Computed values

DFT (PBE) run on Mo1 O5 Pb1 (space group Amm2) finished: heat of formation = -1.30 eV/atom
DFT (PBE) run on Ba3 O9 Ti2 Zr1 (space group Cmmm) (remark: doubtful) finished: hole conductivity effective mass (directional harmonic mean) = 1.398 m_e
DFT (PBE) run on Co3 Fe5 Nb4 (space group P6₃/mmc) finished: lattice parameter along the a axis = 4.810 angstrom, c-axis lattice parameter = 15.56 angstrom
DFT (PBE) run on TaSbO5 (space group Pm), +3.6% uniaxial strain along [010] finished: E_strained − E_unstrained = 30.08 meV per atom, axial stress under uniaxial loading (tensile positive) = 18.84 GPa
PET-OMat-S (machine-learned potential) run on Ge1 Ni3 Pd1 Si3 (space group Pm), (100) in-plane biaxial strain of -2.25%, no out-of-plane cell relaxation finished: E_strained − E_unstrained = 13.86 meV per atom, average in-plane normal stress (+ tensile, − compressive) = -7.910 GPa
DFT (PBEsol) run on ordered Mg₀.₅Zn₀.₅Se (space group R3̄m), -2% [0001] uniaxial strain (remark: doubtful: the gap is so narrow that the bands may be inverted) finished: hole conductivity effective mass (directional harmonic mean) = 0.541 m_e
r2SCAN meta-GGA run on Sc2Al3BN6 (space group P3m1) finished: CBM effective mass = 0.69 m_e
PET-OMat-S (machine-learned potential) run on PtAgCuCo (space group Pmmm) finished: Voigt–Reuss–Hill shear modulus = 36.04 GPa, VRH-averaged elastic modulus E = 99.80 GPa, Poisson's ratio (Hill) = 0.384, polycrystalline longitudinal sound velocity = 3.929 km/s, vt (polycrystal) = 1.702 km/s, θD from elastic constants = 236.4 K
DFT (PBEsol) run on Ni1 Pt1 V1 (space group Pmmm), (001) in-plane biaxial strain of +3%, no out-of-plane cell relaxation finished: density of states N(E) averaged over approximately EF ± 0.2 eV = 0.895 states/eV per atom, E_strained − E_unstrained = 39.53 meV per atom, average in-plane normal stress (+ tensile, − compressive) = 15.32 GPa
r2SCAN meta-GGA run on LiRhSc2 (space group Fm-3m) finished: heat of formation = -0.57 eV/atom
r2SCANh run on Ge2 S5 Sb1 Sc1 (space group P3m1) finished: computed E_gap = 1.21 eV
DFT-LDA run on Cu1 Ge1 O2, sheet finished: computed E_gap = 0.00 eV
B3LYP run on InGaAlN3 (space group P3m1) finished: computed E_gap = 2.43 eV
Buckingham (force field) run on columbite TiO₂, -1% [010] uniaxial strain finished: cell volume per atom = 10.0 A^3/atom; vs expt.: unstrained TiO2 (P42/mnm): volume 10.41 Å³/atom (diffraction)
WC run on Mg2 O6 Si1 Ti1 (space group R3) finished: hole conductivity effective mass (directional harmonic mean) = 1.578 m_e
SevenNet-0 (machine-learned potential) run on ordered Hf₀.₅Zr₀.₅N (space group P3̄m1) finished: Voigt–Reuss–Hill shear modulus = 106.3 GPa, VRH-averaged elastic modulus E = 280.6 GPa, elastic stiffness coefficient c11 = 387.7 GPa, elastic stiffness coefficient c12 = 193.0 GPa, elastic stiffness coefficient c13 = 174.8 GPa, elastic stiffness coefficient c33 = 484.2 GPa
r2SCAN meta-GGA run on As2 Ca1 Ni2 (space group I4/mmm) finished: density of states N(E) averaged over approximately EF ± 0.2 eV = 0.465 states/eV per atom
DFT (PBEsol) run on TaNb2N3 (space group P-6m2) finished: lattice parameter along the a axis = 2.930 angstrom, c-axis lattice parameter = 8.584 angstrom, D_calc = 10.64 g/cc, average nearest-neighbor distance = 2.212 angstrom
r2SCAN meta-GGA run on O5 Ru1 W1 (space group Pmma) (remark: doubtful: it includes the strain energy of another functional's geometry) finished: heat of formation = -1.74 eV/atom
PET-MAD-S 1.6 (machine-learned potential) run on BC8 Si, (001) in-plane biaxial strain of +3%, no out-of-plane cell relaxation finished: E_strained − E_unstrained = 21.01 meV per atom, average in-plane normal stress (+ tensile, − compressive) = 5.750 GPa
MACE-MPA-0 (machine-learned potential) run on In1 Li1 Se1 (space group P4/mmm) finished: cell volume per atom = 26.3 A^3/atom
DFT (PBEsol) run on Co6 Cu1 Ru1 Ta4 (space group Cm) finished: density of states N(E) averaged over approximately EF ± 0.4 eV = 1.283 states/eV per atom, degree of spin polarisation around EF = -6.42 %, maximum atom-resolved spin moment = 0.790 μ_B
MACE-MPA-0 (machine-learned potential) run on Hf1 O9 Sr3 Ti2 (space group P4/mmm) finished: cell volume per atom = 12.9 A^3/atom
optB88-vdW run on VPtSe4 (space group P-3m1) finished: net spin moment = 0.21 μB per atom
PET-MAD-S 1.6 (machine-learned potential) run on ordered NbAs₀.₂₅P₀.₇₅ (space group C2) (remark: without LO-TO splitting) finished: highest-frequency Γ mode without LO–TO splitting = 368 cm⁻¹
DFT (PBE) run on β-Si₃N₄ finished: cell volume per atom = 10.7 A^3/atom; vs expt.: volume 10.39 Å³/atom (200 K, diffraction)
rev-vdW-DF2 run on ordered WS₀.₅Se₁.₅ (space group P3̄m1), ordered, space group P3̄m1, 5% unlike pairs finished: ΔE relative to the P3m1 configuration = 1.268 meV per atom
RPBE+D3 run on H2 K1 Li1 Se2 (space group P4̄m2) finished: computed E_gap = 2.33 eV
SevenNet-0 (machine-learned potential) run on Co1 Mn2 Ni1 (space group P2/m), under biaxial strain of -1.2% in the (001) plane finished: E_strained − E_unstrained = 3.155 meV per atom, average in-plane normal stress (+ tensile, − compressive) = -4.146 GPa
optB88-vdW run on ordered Hf₀.₂₅Ti₀.₇₅O₂ (space group Cmmm), (100) in-plane biaxial strain of +3%, no out-of-plane cell relaxation (remark: doubtful) finished: CBM effective mass = 1.14 m_e
PBE0@PBE run on Li8HfO6 (space group R-3) finished: computed lowest direct bandgap = 8.150 eV
PBE+D3(BJ) run on Ga1 Ge1 Sb3 Sn1 Te8 (space group Pm), uniaxial strain ∥ [010]: +2.4%, transverse dimensions constant finished: average nearest-neighbor distance = 2.933 angstrom, shortest Sn–neighbor distance in the first coordination shell = 3.000 angstrom, largest Sn–ligand distance in the first coordination shell = 3.051 angstrom